Computed values

At the r2SCANh level, cubic perovskite BaNbO3 in Pm-3m shows a V/N of 14 Å^3/atom. When BaNbO3 (Pm-3m) is measured, the volume is 13.18 Å³/atom (diffraction).

At the r2SCAN level, monoclinic BaCuSi2P3 in #11 shows a V/N of 22 Å^3/atom.

According to r2SCAN+U, rhombohedral Nd2CoGaO6 in #148 (spin-paired calculation) has a V/N of 11 Å^3/atom.

According to r2SCAN, orthorhombic Re2Pt in #62 has a V/N of 15 Å^3/atom.

According to r2SCAN+rVV10, cubic HCl (hydrogen chloride) in #198 has a V/N of 18 Å^3/atom. Experimentally, HCl (Cmc21) has a volume of 19.77 Å³/atom (diffraction).

According to PBEsol, rhombohedral Li2Mg2In in #166 has a V/N of 20 Å^3/atom.

At the r2SCAN+rVV10 level, orthorhombic LiCa2ScSe4 in #65 shows a V/N of 24 Å^3/atom.

According to r2SCAN+rVV10, tetragonal Cs2PdI4 in #123 has a V/N of 49 Å^3/atom.